DFT results

| formula | symmetry | case | theory | result | experiment |
|---|---|---|---|---|---|
| AsK3 | Fm-3m, No. 225 | -1% biaxial strain parallel to (110) | LDA | strain energy 0.903 meV atom⁻¹; ⟨σ∥⟩ (tension positive) -0.493 GPa | - |
| simple cubic Sn | - | - | RPBE+D3 | V/N 29.2 A^3/atom | Sn (I41/amd): volume 27.05 Å³/atom (diffraction) |
| MoS4W | - | two-dimensional crystal, biaxial strain ε∥ = +2.25% | PET-OMat-S (machine-learned potential) | strain energy 13.95 meV atom⁻¹; average in-plane stress σ2D (+ tensile, − compressive) 3.292 N/m | - |
| GaAlN2 | P3m1 | +2% uniaxial strain along [0001] | PBE+D3(BJ) | reciprocal of the direction-averaged inverse hole effective mass 0.591 m_0 | - |